Computed values

| compound | symmetry | method | result | measured |
|---|---|---|---|---|
| RbLiMoO4 | P213 | r2SCAN | net spin moment 0.0 μ_B/atom | - |
| akatoreite (Mn9Al2Si8O24(OH)8) | - | r²SCAN+U+rVV10 | mean atomic volume 10 Å^3/atom | volume = 10.39 Å³/atom (diffraction) |
| NdPt3Cd2In3 | Amm2 | r2SCAN | mean atomic volume 21 Å^3/atom | - |
| orthorhombic KCuZrS3 | No. 63 | r2SCAN | calculated minimum direct band gap 0.85 eV | optical gap = 1.4 eV (at an unstated temperature, by diffuse reflectance, on a powder) |